With r2SCAN+U, we obtain for La2FeVO6 (space group P21/c) an average volume per atom of 12 A^3/atom.

Calculations on TaV2C2 (space group C2/m) with r2SCAN yield an average volume per atom of 11 A^3/atom.

With r2SCAN+rVV10, we obtain for MnAuNbS4 (space group P3m1) an average volume per atom of 19 A^3/atom.

With r2SCAN, we obtain for AlFeGe₂ (space group P4/nmm, no. 129) an average volume per atom of 16 A^3/atom.

With r2SCAN, we obtain for Rb4K2CdP2Te (space group R-3m) an average volume per atom of 42 A^3/atom.

Calculations on Y₂Sr₃P₄ (space group Immm, no. 71) with r2SCAN yield an average volume per atom of 30 A^3/atom.

With r2SCAN+rVV10, we obtain for CuGe2Sb2 (space group P3) an average volume per atom of 24 A^3/atom.

Calculations on AgTmKO₂ (space group Pc, no. 7) with r2SCAN yield an average volume per atom of 16 A^3/atom.

With r2SCAN, we obtain for CaF₂ (calcium fluoride) (space group P4/nmm, no. 129) an average volume per atom of 13 A^3/atom. As measured, CaF2 (Fm-3m) has a volume of 13.50 Å³/atom (100 K, diffraction).

With r2SCAN, we obtain for BeCaO₂ (space group I-42d, no. 122) an average volume per atom of 10 A^3/atom.

Calculations on FeF₃ (iron(III) fluoride) (space group I4₁/amd, no. 141) with r2SCAN+U yield an average volume per atom of 14 A^3/atom. As measured, FeF3 (R-3c) has a volume of 12.98 Å³/atom (diffraction).

Calculations on ZrLa₃N₄ (space group C2/m, no. 12) with r2SCAN yield an average volume per atom of 17 A^3/atom.

Calculations on Ag₂SiO₃ (silver metasilicate) (space group P2₁2₁2₁, no. 19) with r2SCAN yield an average volume per atom of 13 A^3/atom. When it is measured, the volume is 13.35 Å³/atom (diffraction).

Calculations on TiCrCu₄O₆ (space group Cm, no. 8) with r2SCAN+U yield an average volume per atom of 11 A^3/atom.

With r2SCAN, we obtain for Al₂InMn (space group P4/nmm, no. 129) an average volume per atom of 17 A^3/atom.

Calculations on CoMn₃ (space group Cmcm, no. 63) with r2SCAN yield an average volume per atom of 13 A^3/atom.

With r2SCAN, we obtain for Ge₂WO₅ (space group P2₁/c, no. 14) an average volume per atom of 12 A^3/atom.

With r2SCAN, we obtain for Cr₂SrLi₂Se₅ (space group P1, no. 1) an average volume per atom of 22 A^3/atom.

With r2SCAN, we obtain for InY₃Li₄F₁₆ (space group P-4, no. 81) an average volume per atom of 12 A^3/atom.

With r2SCAN+U, we obtain for Mn₁₃O₂₄P₂ (space group I2₁2₁2₁, no. 24) an average volume per atom of 11 A^3/atom.

With r2SCAN, we obtain for GdNbSiN4 (space group Pna21) an average volume per atom of 14 A^3/atom.

With r2SCAN, we obtain for BeMgH₄ (space group Pnma, no. 62) an average volume per atom of 10 A^3/atom.

Calculations on Ru₂ZrO₆ (space group P2₁/c, no. 14) with r2SCAN yield an average volume per atom of 11 A^3/atom.

Calculations on YInTiO5 (space group P-4m2) with r2SCAN yield an average volume per atom of 12 A^3/atom.